First-principles data

formula; symmetry; case; experiment; theory; remark; volume [Å3/atom]
ReSnS2Se2; P3m1, #156; -3% biaxial strain in the (0001) plane; -; r²SCAN+D3(BJ); -; 20.6
ordered Hf0.75Zr0.25O2; Pmm2, #25; -1% uniaxial strain along [001]; -; DFT-LDA; -; 10.5
lanthanum lutetium oxide; P3m1, #156; +2% biaxial strain in the (0001) plane; -; DFT (r2SCAN); -; 14.9
Pt2Mg3; P63/mmc; -; -; DFT (PBEsol); -; 19.7
PbGe; F-43m, #216; -; -; r²SCAN+rVV10; -; 31.8
Sn2Cu3Ni3; Pmm2, #25; +2.4% biaxial strain in the (001) plane; -; PET-OMat-S (machine-learned potential); -; 13.8
cubic bismuth dioxide; -; -; BiO2 (P21/m): volume = 23.80 Å³/atom (298 K, diffraction); DFT (PBE); -; 14.0
VHf3S8; P2/m, #10; +2% uniaxial strain along [010]; -; PBE+D3(BJ); -; 20.6
CoPd; R-3m, #166; -; -; MACE-MPA-0 (machine-learned potential); not the ground state; 13.5
zinc-blende InP; F-43m; -0.5% uniaxial strain along [110]; unstrained InP (F-43m): volume = 25.41 Å³/atom (diffraction); r²SCAN+D3(BJ); -; 25.3
siderite (iron carbonate); R-3c, #167; spins alternating (10-10) planes; FeCO3 (R-3c): volume = 9.75 Å³/atom (diffraction); DFT (PBEsol); -; 9.4
SnCoAg2; F-43m, #216; -; -; DFT (PBEsol); -; 16.0
PbSr; Cmcm, #63; -1% uniaxial strain along [100]; unstrained PbSr (Cmcm): volume = 35.66 Å³/atom (diffraction); PBE+D3; -; 36.6
GeBiSbSe4; I-4m2, #119; -; -; PET-MAD-S 1.6 (machine-learned potential); -; 26.9
ReTiSe4; P-6m2, #187; -; -; PBE+D3(BJ); -; 20.2
GaAlP2; R3m; -; -; PBE+rVV10L; -; 20.7